Calculated properties

With rev-vdW-DF2, we obtain for Sn5CdO6 [#99] a calculated E_g of 0.22 eV. Calculations on SnWO5 [#107] with PBEsol yield a ρ of 4.856 g/cm3, an average nearest-neighbour interatomic distance of 1.860 Å, a unit-cell edge length a of 5.300 Å, a unit-cell parameter c of 9.315 Å and an average of the 5 shortest interatomic distances from the Sn site of 1.988 Å. With PBE, we obtain for diindium pentatelluride [#87] a hole conductivity effective mass (directional harmonic mean) of 0.533 m_e, a G_H of 10.64 GPa, a polycrystalline Young's modulus (Hill) of 24.49 GPa, a second-order elastic constant C11 of 26.89 GPa and a second-order elastic constant C12 of -3.51 GPa. Calculations on MgZn5Sb4 [#111] (under 1.5 GPa pressure) with PBE (remark: doubtful) yield a near-Fermi-level density of states (DOS, window half-width ≈ 0.2 eV) of 0.196 states/eV per atom. With PET-OMat-S (machine-learned potential), we obtain for FeCoNi2 [#164] an E_form of 0.00 eV atom⁻¹. Calculations on rock-salt scandium nitride (in the HfN lattice) with PBE yield an average nearest-neighbour interatomic distance of 2.272 Å and an average of the 6 shortest interatomic distances from the Sc site of 2.272 Å. With PBE, we obtain for NaAsSSe [#160] (in the NaSbSSe lattice) (remark: without LO-TO splitting) a highest Γ-point phonon frequency of 217 cm⁻¹. Calculations on Pt2Ge [#194] with rev-vdW-DF2 yield an average volume per atom of 16.0 Å3/atom. Calculations on AlYO3 [#156] with SevenNet-l3i5 (machine-learned potential) (remark: doubtful: the cell is unstable against strain in DFT) yield a G_H of 40.52 GPa, a polycrystalline Young's modulus (Hill) of 104.7 GPa, a second-order elastic constant C11 of 248.1 GPa, a second-order elastic constant C12 of 114.3 GPa, a second-order elastic constant C13 of 49.73 GPa and a second-order elastic constant C33 of 59.46 GPa. Calculations on GeSiO4 [#173] (-1% (0001) biaxial strain) with PBE yield an average volume per atom of 16.7 Å3/atom. Calculations on GeSi13 [#146] with r2SCAN yield an electron band mass of 0.26 m_e. Calculations on Ga2PSb [#156] (in the Al2PSb lattice) with PBE yield a softest optical mode frequency at q = 0 (negative if unstable) of 48.76 cm⁻¹. With LDA, we obtain for Ru7Co [#123] (+1.6% [001] uniaxial strain) a near-Fermi-level density of states (DOS, window half-width ≈ 0.2 eV) of 1.123 states/eV per atom. Calculations on InBSb2 [#115] (+3% [001] uniaxial strain) with PBE (remark: doubtful) yield a near-Fermi-level density of states (DOS, window half-width ≈ 0.2 eV) of 0.132 states/eV per atom. Calculations on tin dioxide [#180] with r2SCAN+D3(BJ) yield a softest optical mode frequency at q = 0 (negative if unstable) of -95.27 cm⁻¹, an average high-frequency dielectric constant of 2.767, an isotropically averaged refractive index n(λ → ∞) of 1.663 and a refractive index difference n_e − n_o of 0.018. In experiments on SnO2 (P42/mnm), the electronic permittivity is 4.05 (average over crystal directions) and the refractive index is 2 (at 589 nm). In experiments on SnO2 (cassiterite, P42/mnm), the size of the birefringence is 0.096 (at 589 nm, mean value, natural mineral). With GW (G₀W₀@PBE), we obtain for cinnabar-type mercury selenide (+1.5% (10-10) biaxial strain) a calculated E_g of 1.07 eV. In experiments on unstrained HgSe (F-43m), the band gap is 0.0 eV (zero-gap material). With LDA, we obtain for Ga4AsSb3 [#160] an average volume per atom of 26.4 Å3/atom. With MACE-MPA-0+D3(BJ) (machine-learned potential), we obtain for InGa4P3As2 [#160] (remark: without LO-TO splitting) a highest Γ-point phonon frequency of 369 cm⁻¹. Calculations on In2GaAlO6 [#187] (-1% (0001) biaxial strain) with PBE+D3 yield a calculated minimum direct energy gap of 2.024 eV. With PBE, we obtain for NbCo2 [Fd-3m] an average volume per atom of 12.7 Å3/atom. Experimentally, it has a volume of 12.95 Å³/atom (diffraction). Calculations on Si6CGe5 [#156] (+1.6% (0001) biaxial strain) with PET-OMat-S (machine-learned potential) yield an average volume per atom of 20.4 Å3/atom. Calculations on barium [#225] with PET-OMat-S (machine-learned potential) yield an average volume per atom of 65.4 Å3/atom. Experimentally, Ba (Im-3m) has a volume of 62.50 Å³/atom (5 K, diffraction). With PBE, we obtain for Ba2ZrTiO6 [#123] (biaxially strained by +3% in the (110) plane, cell otherwise fixed) a calculated minimum direct energy gap of 2.099 eV. With PET-OMat-S (machine-learned potential), we obtain for MnFeCoNi5 [#25] an E_form of -0.09 eV atom⁻¹.